DFT results

We ran vdW-DF-cx on α-nitrogen (N) (P = 1 GPa) and found that its atomic volume is 18 Å³/atom.
We ran DFT (PBEsol) on Pd3Zn2Al [Cmmm, #65] and found that its atomic volume is 14 Å³/atom.
When GaAlSb2 [R3m, #160] (ε_biax = +1.2% in the (0001) plane) is calculated with r2SCAN meta-GGA, the atomic volume is 30 Å³/atom.
We ran SevenNet-0 (machine-learned potential) on Nb3Au [P4/mmm, #123] (remark: doubtful: it relaxed to a cell whose proportions differ from the given one's by over 8%) and found that its atomic volume is 18 Å³/atom. In experiments on Nb3Au (Pm-3n), the volume is 17.56 Å³/atom (diffraction).
When gallium selenide (GaSe) [C2/m, #12] is calculated with HSE06+D3(BJ), the atomic volume is 24 Å³/atom. When GaSe (P63/mmc) is measured, the volume is 24.24 Å³/atom (diffraction).
We ran TM on AgSnBi [F-43m, #216] and found that its atomic volume is 27 Å³/atom.
When In4Al2NSbAs4 [Pm] is calculated with DFT-LDA, the atomic volume is 24 Å³/atom.
When Hf2Ta3WC6 [P-3m1] is calculated with MS1, the atomic volume is 11 Å³/atom.
When Ga2GeTe4 [C2/m] is calculated with HSE06 hybrid DFT (remark: doubtful: this method may have relaxed the cell to another structure than the given one), the atomic volume is 31 Å³/atom.
When YW5 [P2/m, #10] is calculated with r2SCAN meta-GGA, the atomic volume is 17 Å³/atom.
When Ir3Mg [Cmmm] is calculated with r2SCAN meta-GGA, the atomic volume is 14 Å³/atom.
When Hg4SSe3 [Cm, #8] is calculated with SG4, the atomic volume is 28 Å³/atom.